{"formula": "YFe₃", "sg": "R3̄m, #166", "xc": "vdW-DF2", "Y spin moment [μB]": 0.33, "Fe spin moment [μB]": 2.31, "measured": "ordered moment 1.77 μB (polycrystal, for Fe, 2 K, mean over Fe sites)"}
{"formula": "hexagonal close-packed yttrium", "xc": "optB86b-vdW", "Y spin moment [μB]": 0.00}
{"formula": "C15 YFe₂", "xc": "r2SCAN+D3", "Y spin moment [μB]": 0.55, "Fe spin moment [μB]": 2.55, "measured": "ordered moment 1.77 μB (cubic, for Fe, from net magnetization and neutron Y moment)"}